Compound & Symmetry & System & Method & Remark & Calculated VBM–CBM gap [eV] & measured \\
\hline
Al5P2AsSb2 & R3m & -3% biaxial strain in the (0001) plane, other dimensions held & DFT-LDA & - & 0.00 & - \\
CaMg2La & Immm & - & HISS & - & 0.00 & - \\
monoclinic Na$_{2}$TlInCl$_{4}$ & P2/m & on the lattice of Na2TlInBr4 & HSE06 hybrid DFT & - & 3.76 & - \\
cubic ZrFeRhGa & F$\bar{4}$3m & +1.5% biaxial strain in the (001) plane & DFT (PBEsol) & - & 0.00 & - \\
tetragonal Al$_{3}$AsSb$_{2}$ & P$\bar{4}$m2 & - & HSE06 hybrid DFT & - & 1.40 & - \\
Cs2KLuCl6 & Fm-3m & - & TPSS & doubtful: the result may have an error that comes from the set-up or the analysis & 5.75 & - \\
ZnO2 & Pa-3 & +1% biaxial strain in the (110) plane & DFT (PBEsol) & - & 2.16 & ZnO2 (Pa-3): band gap = 4.6 eV (nanostructure, optical absorption) \\
In2BiSbS2 & Cm & -2% uniaxial strain along [010] & DD-r2SCANH & - & 1.66 & - \\
trigonal KSrRhF$_{6}$ & P312 & +0.5% biaxial strain in the (11-20) plane & HSE06 hybrid DFT & - & 4.51 & - \\
Nb2MoRu4Ir & P4/mmm & - & HSE06 hybrid DFT & - & 0.00 & - \\
cubic Ru$_{3}$Si & Fm$\bar{3}$m & - & r2SCAN+SOC & - & 0.00 & - \\
hexagonal TaAuAl & P$\bar{6}$2m & - & HSE06 hybrid DFT & - & 0.00 & - \\